{"compound": "CdMgS2Se2Zn2", "space_group": "No. 6", "method": "mBJ", "calculated smallest direct gap [eV]": 2.940}
{"compound": "F2O6Sb2Zr", "space_group": "No. 164", "method": "SevenNet-0+D3(BJ) (machine-learned potential)", "remark": "without LO-TO splitting", "highest zone-center phonon [cm-1]": 893}
{"compound": "tetragonal rutile O2Sn", "system": "+1.2% (110) biaxial strain", "method": "rigid-ion Morse (force field)", "energy relative to the unstrained cell [meV/atom]": 5.357, "mean in-plane stress, positive in tension [GPa]": 5.817}
{"compound": "CdCrF6Ga", "space_group": "No. 149", "method": "hybrid DFT (HSE06)", "remark": "doubtful: two programs disagree under PBEsol", "lattice constant c [Å]": 5.444, "mean distance from the Ga site to its 6 nearest neighbours [Å]": 2.670}
{"compound": "Heusler ZrNi2Ga", "space_group": "Fm-3m", "method": "MS-PBEl", "volume [Å³/atom]": 14, "measured": "volume 14.21 Å³/atom (diffraction)"}
{"compound": "AgAlSn2Sr", "space_group": "No. 119", "method": "PET-OMat-S (machine-learned potential)", "lowest optical phonon at the zone centre (negative if imaginary) [cm⁻¹]": -62.21}
{"compound": "Cu2NaSe2Tl", "space_group": "No. 164", "method": "TASK", "electron effective mass [m_e]": 0.49}
{"compound": "LaLiSTe", "space_group": "No. 166", "system": "+0.75% (10-10) biaxial strain", "method": "HSE12s", "volume [Å³/atom]": 28}
{"compound": "Al2BP3", "space_group": "P3m1", "system": "+2% uniaxial strain along [0001]", "method": "GW (G0W0 from HSE06)", "calculated band gap [eV]": 1.9}
{"compound": "Ca3Ga2Pt4Sr", "space_group": "No. 5", "method": "DFT (r2SCAN)", "formation energy [eV/atom]": -1.0}
{"compound": "Ga4AlSb3As2", "space_group": "Imm2", "method": "DFT (PBEsol)", "elastic Debye temperature [K]": 284.5}
{"compound": "BiInSe2", "space_group": "No. 160", "method": "DFT (r2SCAN)", "volume [Å³/atom]": 30}
{"compound": "MgO4Sc2", "space_group": "No. 160", "method": "hybrid DFT (HSE06)", "formation energy [eV/atom]": -3.4}
{"compound": "PtZr3", "space_group": "No. 223", "method": "MS2", "volume [Å³/atom]": 20}
{"compound": "CdZnIn4O8", "space_group": "F-43m", "method": "DFT (PBEsol)", "Poisson's ratio (Hill average)": 0.343, "longitudinal speed of sound in a polycrystal [km/s]": 5.571, "transverse speed of sound in a polycrystal [km/s]": 2.723, "elastic Debye temperature [K]": 384.4}
{"compound": "CuAl2-type FeGe2", "system": "-2.4% [001] uniaxial strain", "method": "DFT (PBEsol)", "lowest optical phonon at the zone centre (negative if imaginary) [cm⁻¹]": 151.4}
{"compound": "AsGeLa2Pd2", "space_group": "No. 187", "method": "AM05", "density of states within about 0.2 eV of the Fermi level [states/eV per atom]": 0.580}
{"compound": "SrPtTeO6", "space_group": "P312", "system": "-3% biaxial strain in the (0001) plane", "method": "r²SCAN+D3(BJ)", "energy relative to the unstrained cell [meV/atom]": 22.66, "mean in-plane stress, positive in tension [GPa]": -8.690}
{"compound": "Ag2CaS2", "space_group": "No. 141", "method": "DFT (PBEsol)", "electron effective mass [m_e]": 0.19}
{"compound": "MgSbTe2Br", "space_group": "C2/m", "method": "DFT (PBEsol)", "transverse speed of sound in a polycrystal [km/s]": 1.700, "elastic Debye temperature [K]": 179.6}
{"compound": "BaCuP", "space_group": "I41md", "method": "PET-OMat-S (machine-learned potential)", "formation energy [eV/atom]": -0.7}
{"compound": "MgSnZr2", "space_group": "No. 123", "method": "hybrid DFT (HSE06)", "density of states within about 0.2 eV of the Fermi level [states/eV per atom]": 0.644, "mean Fermi velocity [10⁵ m/s]": 4.625}
{"compound": "IrMgZn2", "space_group": "No. 119", "method": "DFT (r2SCAN)", "lattice constant a [Å]": 3.767, "lattice constant c [Å]": 8.127, "density [g/cm³]": 10.00, "mean distance to the nearest neighbour [Å]": 2.664}
{"compound": "Ba2O3Sr", "space_group": "No. 71", "system": "uniaxial strain ∥ [010]: +3%, transverse dimensions constant", "method": "DFT (PBEsol)", "lowest optical phonon at the zone centre (negative if imaginary) [cm⁻¹]": -78.54, "mean electronic relative permittivity": 4.158, "long-wavelength refractive index (mean over directions)": 2.039}
{"compound": "C2FeN2S2", "space_group": "No. 2", "method": "r²SCAN+rVV10", "remark": "doubtful: the cell isn't fully relaxed", "largest spin moment on one atom [μB]": 3.319, "measured": "C2FeN2S2 (C2/m): ordered moment 4.95 μB (for Fe, 10 K, neutron powder diffraction)"}
{"compound": "Ru3TaTi2", "space_group": "No. 123", "method": "DFT (r2SCAN)", "density [g/cm³]": 10.82, "mean distance to the nearest neighbour [Å]": 2.672, "lattice constant a [Å]": 3.096, "lattice constant c [Å]": 9.282, "mean distance from the Ta site to its 14 nearest neighbours [Å]": 2.880}
{"compound": "Ge6SiC", "space_group": "P3m1", "method": "DFT (PBEsol)", "volume [Å³/atom]": 20}
{"compound": "tetragonal scheelite BiO4V", "system": "+2% [001] uniaxial strain", "method": "DFT (r2SCAN)", "lowest optical phonon at the zone centre (negative if imaginary) [cm⁻¹]": 45.00, "mean electronic relative permittivity": 6.384, "long-wavelength refractive index (mean over directions)": 2.527, "birefringence (extraordinary less ordinary index)": -0.208, "measured": "unstrained BiO4V (phase not stated): refractive index 2.45 (at 670 nm, mean index)"}
{"compound": "Ag3SbTe3", "space_group": "No. 161", "method": "DFT (PBEsol)", "bulk modulus [GPa]": 41}
{"compound": "MgHfIrRh", "space_group": "F-43m", "method": "SevenNet-l3i5 (machine-learned potential)", "bulk modulus [GPa]": 172}
{"compound": "KIrS2", "space_group": "P-3m1", "method": "DFT (r2SCAN)", "volume [Å³/atom]": 20}
{"compound": "CSi", "space_group": "No. 136", "system": "+1.6% (001) biaxial strain", "method": "WC", "volume [Å³/atom]": 11, "measured": "unstrained CSi (27-layer polytype, R3m): volume 10.34 Å³/atom (diffraction)"}